Calculated properties

r²SCAN run on Pd6P [I4/mmm], (102) surface finished: work function φ = 4.68 eV
r²SCAN run on intermetallic WAl12 [Im-3], (310)-oriented surface finished: work function φ = 4.22 eV
r2SCAN+rVV10 run on L12 ThRh3, (110)-oriented surface finished: work function φ = 3.87 eV
r2SCAN+rVV10 run on intermetallic Zr2ReRh [Fm-3m], (211)-oriented surface finished: work function φ = 3.65 eV
GGA-PBE run on fcc Cu, (100)-oriented surface finished: work function φ = 4.54 eV; vs experimental value: work function 4.65 eV (fcc, (100) face, UPS)
GGA-PBE run on In [I4/mmm], (001)-oriented surface finished: work function φ = 3.81 eV; vs experimental value: In (I4/mmm): work function 4.06 eV (photoemission)
r²SCAN run on AcPdAs (actinium palladium arsenide) [P63/mmc], (10-12)-oriented surface finished: work function φ = 3.09 eV
r2SCAN+rVV10 run on YRhSi (yttrium rhodium silicide) [Pnma], (101)-oriented surface finished: work function φ = 2.97 eV
r²SCAN run on Mg4Cu3Sb4 (magnesium copper antimonide) [P-43m], (100)-oriented surface finished: work function φ = 4.25 eV
r2SCAN+rVV10 run on CsRbPtGe (cesium rubidium platinum germanide) [P21/m], (100)-oriented surface finished: work function φ = 1.46 eV
r2SCAN+rVV10 run on Li2PdBi [F-43m], (110) surface finished: work function φ = 4.11 eV
r2SCAN+rVV10 run on intermetallic La2Rh3Ga [R-3m], (10-14)-oriented surface finished: work function φ = 3.13 eV
r²SCAN run on LaIrZnGeSb [P4/nmm], (112)-oriented surface finished: work function φ = 3.94 eV
r²SCAN run on KNi2As2 [C2/m], (11-2) surface, no spin finished: work function φ = 3.90 eV
r²SCAN run on LuBe2B2C [I4/mmm], (112) surface finished: work function φ = 3.79 eV
r²SCAN run on intermetallic Ac3Mg3Ni2Zn [P-62m], (10-10)-oriented surface, no spin finished: work function φ = 2.59 eV